r2SCAN meta-GGA gives La2TiCoO6 (Fm-3m, cubic) a mean atomic volume of 12.0 Å³ per atom.
DFT (PBEsol) predicts that ordered CsI0.5Br0.5 (Fm-3m, cubic) (+1.6% isotropic strain within the (001) plane) has a mean atomic volume of 43.4 Å³ per atom.
DFT (PBEsol) gives SrPdO2 (P4/mmm, tetragonal) a mean atomic volume of 13.9 Å³ per atom.
DFT (PBE) predicts that ordered Ga0.5In0.5N (Cm, monoclinic) has a mean atomic volume of 13.7 Å³ per atom.
DFT (PBEsol) gives InAlNSb (R3m, rhombohedral) (at a pressure of 4 GPa) a mean atomic volume of 20.3 Å³ per atom.
MACE-MPA-0 (machine-learned potential) gives BPO4 (C2, monoclinic) a mean atomic volume of 11.5 Å³ per atom. In the lab, BPO4 (P3121) shows a volume of 9.48 Å³/atom (diffraction).
DFT (PBE) gives tetragonal PbTiO3 (P4mm) (-1% biaxial strain in the (110) plane) a mean atomic volume of 13.8 Å³ per atom. Experimentally, unstrained PbTiO3 (P4mm) has a volume of 12.66 Å³/atom (90 K, diffraction).
DFT-LDA predicts that MgCu2Te2 (P-4m2, tetragonal) has a mean atomic volume of 22.4 Å³ per atom.
DFT (PBE) gives VTaO4 (Cmmm, orthorhombic) (uniaxial strain ε = -1.2% along [001]) a mean atomic volume of 11.2 Å³ per atom.
DFT-LDA gives SnSc2Te4 (R-3m, rhombohedral) a mean atomic volume of 28.9 Å³ per atom.
r2SCAN meta-GGA predicts that Ti7NiSi8 (Pm) has a mean atomic volume of 14.4 Å³ per atom.
r2SCAN meta-GGA predicts that TiNi2Al (Fm-3m, cubic) has a mean atomic volume of 12.5 Å³ per atom.
DFT (PBE) predicts that Sc7InN8 (P2/m) (-1.5% biaxial strain in the (001) plane) has a mean atomic volume of 11.5 Å³ per atom.
rev-vdW-DF2 predicts that Al2PCl (P-6m2) has a mean atomic volume of 29.9 Å³ per atom.
PBE+D3(BJ) gives W2SSe3 (P3m1) (-0.5% uniaxial strain along [1-100]) a mean atomic volume of 19.2 Å³ per atom.
DFT (PBEsol) predicts that ordered AlIn0.5Ga0.5Se3 (R3, rhombohedral) (at a pressure of 6 GPa) has a mean atomic volume of 20.3 Å³ per atom.
PET-OMat-S (machine-learned potential) predicts that Ta3NbIr8 (P3m1) has a mean atomic volume of 16.1 Å³ per atom.
DFT (PBEsol) predicts that MgCu2ZnO4 (Pm) has a mean atomic volume of 11.5 Å³ per atom.
DFT (PBE) gives HAlO2 (Pmn21) (at 10 GPa) a mean atomic volume of 6.9 Å³ per atom. Measurements on HAlO2 (Pmn21) at ambient pressure find a volume of 7.05 Å³/atom (diffraction).
DFT (PBEsol) gives ordered Ge0.25Si0.75O2 (Immm, orthorhombic) (-0.75% isotropic strain within the (001) plane) a mean atomic volume of 8.1 Å³ per atom.
DFT (PBE) predicts that In2AlGaP3As (Pmm2) (at 3 GPa) has a mean atomic volume of 23.2 Å³ per atom.
MACE-MPA-0 (machine-learned potential) gives Co2Ni2CuPd (P3m1, trigonal) (uniaxial strain ε = +2% along [0001]) a mean atomic volume of 12.2 Å³ per atom.
PET-MAD-S 1.6 (machine-learned potential) gives SnSi3 (P3m1) a mean atomic volume of 23.6 Å³ per atom.
DFT (PBE) gives Zr2V3N5 (R-3m, rhombohedral) a mean atomic volume of 10.1 Å³ per atom.